At the GGA-PBE level, GaB3Sb4 (Pmm2) shows an average volume per atom of 21 A^3/atom. According to PET-OMat-S+D3(BJ) (machine-learned potential), the calcium molybdenum oxide CaMoO4 (I41/a) has a bulk elastic modulus of 80 GPa. Experiment gives it a bulk modulus of 83 GPa. At the r²SCAN level, a neutral Te vacancy (site 4 of 4) in Mo2SSeTe2 (P3m1) (36-atom cell, from the pure elements) (remark: doubtful: it includes the strain energy of another functional's geometry) shows a defect formation energy of 1.9 eV. According to PBE+D3(BJ), α-V2O5 (Pmmn) has a cell length a of 3.551 Å, a unit cell dimension b of 11.64 Å, a c-axis length of 4.356 Å, a calculated density of 3.355 g/cm³, a ⟨dNN⟩ of 1.702 Å and an average layer spacing d_avg of 4.356 Å. In experiments on V2O5 (Pmmn), a = 3.571, b = 11.544, c = 4.383 Å (diffraction, on the paper's own axes) and the density is 3.357 g/cm³ (rhombic, 291 K). At the GGA-PBE level, B substituting for C in Hf2ZrCN2 (P3m1) (1 in 4) shows a D(E) averaged from about 0.4 eV below to about 0.4 eV above EF of 0.260 states/eV per atom. According to PW91, Au_{Pd} (next to 2 Pd, 2 Pt and 6 Si) in platinum palladium nickel silicide PtPd2NiSi4 (Pm) (12.5% Au substitution) has a D(E) averaged from about 0.4 eV below to about 0.4 eV above EF of 0.296 states/eV per atom. According to PET-OMat-S (machine-learned potential), Ge substituting for Al in B2 NiAl (Pm-3m) (1 in 16) has a substitution energy E_sub of 1.1 eV. At the GGA-PBEsol level, the (100) LaSi2TaO8 surface (I-4m2) (3.4 Å thin film) shows a calculated band-gap energy of 1.9 eV. According to GGA-PBE, a neutral Sb-on-As antisite in In3Sb2As (P21) (24-atom cell) has an average outward displacement of the defect's nearest neighbors of 0.126 Å and a max. displacement of host atoms of 0.133 Å. According to GGA-PBE, V_{Al}⁰ in gallium aluminum nitride GaAl3N4 (P-43m) (32-atom supercell, referenced to the pure elements) (remark: doubtful: it includes the strain energy of another functional's geometry) has a defect formation energy of 9.0 eV. At the GGA-PBEsol level, F_{i}⁰ in indium gallium aluminum oxide InGaAl2O6 (P1) (30-atom supercell, referenced to the pure elements) (remark: doubtful: it relaxed to a cell whose proportions differ from the given one's by over 8%) shows a defect formation energy of -0.2 eV. At the GGA-PBEsol level, a neutral B vacancy (site 2 of 2) in FeNiB2 (Amm2) (24-atom cell) shows a D(E) averaged from about 0.4 eV below to about 0.4 eV above EF of 0.492 states/eV per atom, a spin polarization around the Fermi energy of -13.38 %, a total magnetization of the cell of 4.54 μB and a maximum local spin moment of 1.061 μB. According to r²SCAN, V_{Zr}⁰ in hafnium zirconium oxide HfZrO4 (P-4m2) (calculated in a cell of 24 atoms) has a total magnetization of the cell of 4 μB and a maximum local spin moment of 0.675 μB. At the GGA-PBEsol level, a (100) slab of sodium vanadium oxide Na3VO4 (I-42m) (7.5 Å thin film) shows an ionisation energy of 5.5 eV. According to GGA-PBEsol, a 2D sheet of SnPtS2Te2 has a cell length a of 3.711 Å, a unit cell dimension b of 6.546 Å, a ⟨dNN⟩ of 2.534 Å, a z_max − z_min of the atomic positions of 3.589 Å and an average bond length from Te to its 3 closest atoms of 2.815 Å. At the GGA-PBEsol level, a neutral Ti-on-Al antisite (site 1 of 4) in Ti3Al5 (Pmmm) (32-atom cell, Ti-rich) shows a defect formation energy of 0.1 eV. According to HSEsol, matlockite-type BaFCl (P4/nmm) has a calculated widest band gap in the vicinity of the Fermi level of 6.700 eV and a calculated HOMO-LUMO energy gap ΔEHL of 6.700 eV. According to GGA-PBE, a sheet of AlIn3Ga2Se6 (remark: doubtful: the cell and its end members may not have kept one structure) has a ΔE_mix vs. isostructural 2D AlGa5Se6 and 2D AlIn5Se6 of 3.727 meV per atom. According to GGA-PBE, a (100)-oriented film of niobium manganese germanide NbMnGe4 (~8 Å slab cut parallel to the {001} planes of the tetragonal parent structure) has a work function of 4.5 eV. According to HSE06@PBE, the (010) Ga3AlPAs3 surface (Cm) (7.9 Å thin film) has an ionisation energy of 5.5 eV. According to LDA, Sn2SiGeO8 (Immm) has a direction-averaged hole mass mh (harmonic mean) of 1.606 m_e. According to PBE0@PBE, the (010) HfSiO4 surface (Cmmm) (13.0 Å thin film) has a calculated direct band gap of 4.145 eV. According to r2SCAN+D3(BJ), a 2D sheet of Sb6SSe4Te4 (Cm) (2 ML) has a ⟨dNN⟩ of 2.877 Å, a z_max − z_min of the atomic positions of 17.05 Å and an average layer spacing d_avg of 9.976 Å. At the r2SCAN+rVV10 level, a 2D sheet of WSSe (P-3m1) (2 ML) shows a calculated direct band gap of 1.912 eV. As measured, WSSe (alloy, P63/mmc) has an optical gap of 1.77 eV (1 layer, micro-photoluminescence peak).